Computed values

MgO (Fm-3m); PBEsol; volume per atom 9.4 Å³ per atom [measured: volume 9.34 Å³/atom (diffraction)]
Ti2PbSrO6 (P4/mmm), (001) plane strained biaxially by +2%; r2SCAN (remark: doubtful); hole effective mass (harmonic mean over directions) 1.694 m₀
CuAu-ordered GaP0.5As0.5; LDA; volume per atom 20.7 Å³ per atom
B3N2P (Cm), -1.2% uniaxial strain along [010]; PBEsol; volume per atom 7.5 Å³ per atom
Au2CuInSb (P3m1); PET-OMAD-S (machine-learned potential); heat of formation -0.03 eV per atom
GePb2 (I-4m2); PBEsol; volume per atom 34.9 Å³ per atom
CsCl-type AgLi (Pm-3m); PBEsol; ρ 6.262 g/cc; mean nearest-neighbour distance 2.704 angstrom; lattice parameter a 3.122 angstrom; mean bond length between the Ag site and its 8 nearest neighbours 2.704 angstrom [measured: density 5.99 g/cm³ (CsCl type), a = 3.174 Å (cubic)]
InSb (P-6m2); MACE-MPA-0 (machine-learned potential); heat of formation 0.11 eV per atom [measured: InSb (F-43m): formation enthalpy -30.5 kJ/mol]
TiSnPb2O6 (P4mm); PBEsol; C13 84.57 GPa; C33 131.0 GPa; C44 39.44 GPa; νH 0.306; longitudinal sound velocity vl (polycrystalline) 4.778 km/s; speed of sound (shear waves, polycrystal) 2.526 km/s
Mn2Pt (Immm); rSCAN (remark: not the ground state); magnetization M 2.86 Bohr magnetons per atom
Sc2O2Se (I4/mmm); HSE06; theoretical minimum direct energy gap 3.090 eV
Zn2MgO3 (Imm2); SevenNet-l3i5 (machine-learned potential); volume per atom 12.3 Å³ per atom